{"compound": "RbLiZnO2", "space_group": "P3m1", "method": "r²SCAN", "ρ_calc [g/cm^3]": 4.680, "mean NN distance [angstrom]": 2.148, "lattice parameter a [angstrom]": 3.392, "length of lattice vector c [angstrom]": 6.756, "mean Rb-site bond distance (CN = 18) [angstrom]": 3.171}
{"compound": "In2GaAl2As5", "space_group": "I-4m2", "method": "r²SCAN", "ρ_calc [g/cm^3]": 4.842, "mean NN distance [angstrom]": 2.502, "lattice parameter a [angstrom]": 4.129, "length of lattice vector c [angstrom]": 29.29, "mean As-site bond distance (CN = 4) [angstrom]": 2.533}
{"compound": "AlSc3O6", "space_group": "R3", "method": "r²SCAN", "ρ_calc [g/cm^3]": 3.969, "mean NN distance [angstrom]": 1.973, "lattice parameter a [angstrom]": 5.197, "length of lattice vector c [angstrom]": 13.84, "mean Al-site bond distance (CN = 3) [angstrom]": 1.903}
{"compound": "YGaF6", "space_group": "Fm-3m", "system": "+1% biaxial strain in the (001) plane", "method": "r²SCAN", "ρ_calc [g/cm^3]": 3.333, "mean NN distance [angstrom]": 1.928, "shortest Y–neighbor distance in the first coordination shell [angstrom]": 2.167, "longest Y–X distance (X = first-shell neighbor) [angstrom]": 2.193, "strain perpendicular to the (001) plane [%]": -0.191}
{"compound": "Hf4Te3Se", "space_group": "I4mm", "method": "r²SCAN+D3(BJ)", "ρ_calc [g/cm^3]": 10.30, "mean NN distance [angstrom]": 2.840, "lattice parameter a [angstrom]": 5.173, "length of lattice vector c [angstrom]": 14.16, "mean separation ⟨d⟩ between tellurium and its 5 closest neighbors [angstrom]": 2.945, "mean separation ⟨d⟩ between selenium and its 5 closest neighbors [angstrom]": 2.773}
{"compound": "Bi2VO5", "space_group": "Cmc2_1", "method": "GGA-PBEsol", "ρ_calc [g/cm^3]": 7.570, "mean NN distance [angstrom]": 1.970, "lattice parameter a [angstrom]": 15.55, "lattice parameter b [angstrom]": 5.607, "length of lattice vector c [angstrom]": 5.523, "mean V-site bond distance (CN = 4) [angstrom]": 1.768}
{"compound": "Al2GaB2P5", "space_group": "Cm", "method": "HSE06", "ρ_calc [g/cm^3]": 3.017, "mean NN distance [angstrom]": 2.116, "lattice parameter a [angstrom]": 19.03, "lattice parameter b [angstrom]": 3.561, "length of lattice vector c [angstrom]": 5.057, "conventional unit-cell parameter β [deg]": 105.3}
{"compound": "ScPtIn", "space_group": "P-62m", "measured": "a = 7.546, c = 3.483 Å (single crystal, single-crystal X-ray diffraction)", "method": "r²SCAN", "ρ_calc [g/cm^3]": 10.12, "mean NN distance [angstrom]": 2.791, "lattice parameter a [angstrom]": 7.551, "length of lattice vector c [angstrom]": 3.537, "mean In-site bond distance (CN = 10) [angstrom]": 2.988}
{"compound": "NbW4RuC6", "space_group": "P-6m2", "method": "r²SCAN", "ρ_calc [g/cm^3]": 13.21, "mean NN distance [angstrom]": 2.185, "lattice parameter a [angstrom]": 2.931, "length of lattice vector c [angstrom]": 16.92, "mean Ru-site bond distance (CN = 6) [angstrom]": 2.179}
{"compound": "Cs2KNaOI2", "space_group": "Immm", "method": "r²SCAN", "ρ_calc [g/cm^3]": 3.724, "mean NN distance [angstrom]": 2.917, "lattice parameter a [angstrom]": 4.844, "lattice parameter b [angstrom]": 5.795, "length of lattice vector c [angstrom]": 18.99, "mean separation ⟨d⟩ between potassium and its 2 closest neighbors [angstrom]": 2.897}
{"compound": "CsKOsO4", "space_group": "I-4", "method": "r²SCAN", "ρ_calc [g/cm^3]": 3.941, "mean NN distance [angstrom]": 2.086, "lattice parameter a [angstrom]": 6.599, "length of lattice vector c [angstrom]": 8.249, "mean K-site bond distance (CN = 4) [angstrom]": 2.665}
{"compound": "Ba2Se2S", "space_group": "P-1", "method": "GGA-PBEsol", "ρ_calc [g/cm^3]": 4.882, "mean NN distance [angstrom]": 2.774, "lattice parameter a [angstrom]": 4.625, "lattice parameter b [angstrom]": 5.390, "length of lattice vector c [angstrom]": 6.614, "mean nearest-neighbour distance of Se [angstrom]": 2.581}
{"compound": "Ag2HgGeS4", "space_group": "I-42m", "measured": "Ag2HgGeS4 (orthorhombic): density = 5.629 g/cm³ (X-ray density)", "method": "r²SCAN", "ρ_calc [g/cm^3]": 5.533, "mean NN distance [angstrom]": 2.357, "lattice parameter a [angstrom]": 5.629, "length of lattice vector c [angstrom]": 11.69, "mean separation ⟨d⟩ between silver and its 4 closest neighbors [angstrom]": 2.539}
{"compound": "CdHOBr", "space_group": "P63mc", "method": "r²SCAN", "ρ_calc [g/cm^3]": 5.288, "mean NN distance [angstrom]": 1.763, "lattice parameter a [angstrom]": 3.767, "length of lattice vector c [angstrom]": 10.70, "mean Cd-site bond distance (CN = 3) [angstrom]": 2.303}
{"compound": "PdCuAl2", "space_group": "P4/mmm", "method": "r²SCAN", "ρ_calc [g/cm^3]": 6.834, "mean NN distance [angstrom]": 2.605, "lattice parameter a [angstrom]": 4.207, "length of lattice vector c [angstrom]": 3.074, "mean Al-site bond distance (CN = 12) [angstrom]": 2.728}
{"compound": "La2InGe", "space_group": "P4/mmm", "method": "r²SCAN", "ρ_calc [g/cm^3]": 6.816, "mean NN distance [angstrom]": 3.232, "lattice parameter a [angstrom]": 3.990, "length of lattice vector c [angstrom]": 7.121, "mean Ge-site bond distance (CN = 8) [angstrom]": 3.224}